{"formula": "Hf4CN3", "sg": "#221", "case": "+1% (001) biaxial strain", "xc": "rev-vdW-DF2", "volume [Å³ per atom]": 12}
{"formula": "Sn3Zn2HgP6", "sg": "#115", "case": "+3% (001) biaxial strain", "xc": "PET-OMat-S (machine-learned potential)", "volume [Å³ per atom]": 25}
{"formula": "Pt5Se4", "sg": "#14", "case": "-1.5% (001) biaxial strain", "xc": "DFT (PBEsol)", "volume [Å³ per atom]": 18, "experiment": "unstrained Pt5Se4 (P21/c): volume = 18.35 Å³/atom (diffraction)"}
{"formula": "MgZnO2", "sg": "C2/m", "xc": "MACE-MPA-0 (machine-learned potential)", "volume [Å³ per atom]": 10}
{"formula": "SnW3C", "sg": "#221", "xc": "SevenNet-l3i5 (machine-learned potential)", "volume [Å³ per atom]": 15}
{"formula": "Ga7AlPAs7", "sg": "#8", "xc": "GFN1-xTB (tight binding)", "volume [Å³ per atom]": 23}
{"formula": "ZrTiSi2", "sg": "P2/m", "xc": "LAK", "volume [Å³ per atom]": 17}
{"formula": "CdLi2SiO4", "sg": "#12", "case": "+2.4% (001) biaxial strain", "xc": "DFT (PBE)", "volume [Å³ per atom]": 10, "experiment": "unstrained CdLi2SiO4 (Pnma): volume = 11.11 Å³/atom (diffraction)"}
{"formula": "BiTlS2", "sg": "#166", "xc": "r2SCAN meta-GGA", "volume [Å³ per atom]": 27, "experiment": "volume = 26.59 Å³/atom (295 K, diffraction)"}
{"formula": "HfZrO4", "sg": "I41/a", "xc": "r2SCAN meta-GGA", "volume [Å³ per atom]": 11}
{"formula": "cubic PbCsBr3", "sg": "#221", "case": "ε_[110] = -1.2%, uniaxial", "xc": "DFT (PBEsol)", "volume [Å³ per atom]": 40, "experiment": "unstrained PbCsBr3 (Pm-3m): volume = 40.45 Å³/atom (diffraction)"}
{"formula": "Al5InP6", "sg": "#156", "xc": "DFT (PBEsol)", "volume [Å³ per atom]": 21}
{"formula": "Zn8Ni4Sc", "sg": "#139", "xc": "DFT (PBE)", "volume [Å³ per atom]": 14}
{"formula": "cubic BaSnO3", "sg": "Pm-3m", "case": "+1.5% biaxial strain in the (111) plane", "xc": "r2SCAN meta-GGA", "volume [Å³ per atom]": 14, "experiment": "unstrained BaSnO3 (Pm-3m): volume = 13.87 Å³/atom (diffraction)"}
{"formula": "WSe3", "sg": "P-421m", "xc": "SCAN", "volume [Å³ per atom]": 38}
{"formula": "CaLi2Si2", "sg": "I4/mmm", "case": "at 6 GPa", "xc": "PET-MAD-S 1.6 (machine-learned potential)", "volume [Å³ per atom]": 17}
{"formula": "VTi7", "sg": "#187", "case": "+1% (0001) biaxial strain", "xc": "MACE-MPA-0 (machine-learned potential)", "volume [Å³ per atom]": 17}
{"formula": "Cs2ClBr", "sg": "#123", "case": "+1.2% (001) biaxial strain", "xc": "DFT-LDA", "volume [Å³ per atom]": 34}
{"formula": "Pb2RuSnO6", "sg": "Pmm2", "xc": "MACE-MPA-0 (machine-learned potential)", "volume [Å³ per atom]": 14}
{"formula": "Al4RhCo3", "sg": "#229", "case": "-2.25% (110) biaxial strain", "xc": "PET-OMAD-S (machine-learned potential)", "volume [Å³ per atom]": 11}
{"formula": "FeCo3", "sg": "Pmm2", "case": "-3% biaxial strain in the (010) plane", "xc": "EAM (force field)", "volume [Å³ per atom]": 11}
{"formula": "CdPb4Se5", "sg": "#139", "xc": "DFT (PBEsol)", "volume [Å³ per atom]": 27}
{"formula": "VTiO4", "sg": "#11", "case": "-1.5% (100) biaxial strain", "xc": "DFT (PBE)", "volume [Å³ per atom]": 16}
{"formula": "Al2GaSrSi", "sg": "#164", "xc": "DFT (PBE)", "volume [Å³ per atom]": 24}
{"formula": "SnCSi2O8", "sg": "#44", "xc": "MACE-MPA-0+D3(BJ) (machine-learned potential)", "volume [Å³ per atom]": 10}
{"formula": "SnSSe", "sg": "#156", "case": "P3m1 chemical order, 10% hetero-pairs", "xc": "r2SCAN+D3(BJ)", "volume [Å³ per atom]": 25}
{"formula": "rhodochrosite (MnCO3)", "sg": "#167", "xc": "CHGNet 0.3.0 (machine-learned potential)", "volume [Å³ per atom]": 11, "experiment": "volume = 10.28 Å³/atom (diffraction)"}
{"formula": "NbMoSe4", "sg": "#187", "xc": "PBE+D3(BJ)", "volume [Å³ per atom]": 20}
{"formula": "AgLu", "sg": "#221", "xc": "MACE-MPA-0 (machine-learned potential)", "volume [Å³ per atom]": 23}
{"formula": "TiHfLaKO6", "sg": "#216", "case": "under 6 GPa pressure", "xc": "DFT (PBEsol)", "volume [Å³ per atom]": 12}
{"formula": "AlLuO3", "sg": "#194", "xc": "PBE+D3(BJ)", "volume [Å³ per atom]": 11}
{"formula": "SiGe", "sg": "#40", "xc": "GFN1-xTB (tight binding)", "volume [Å³ per atom]": 23}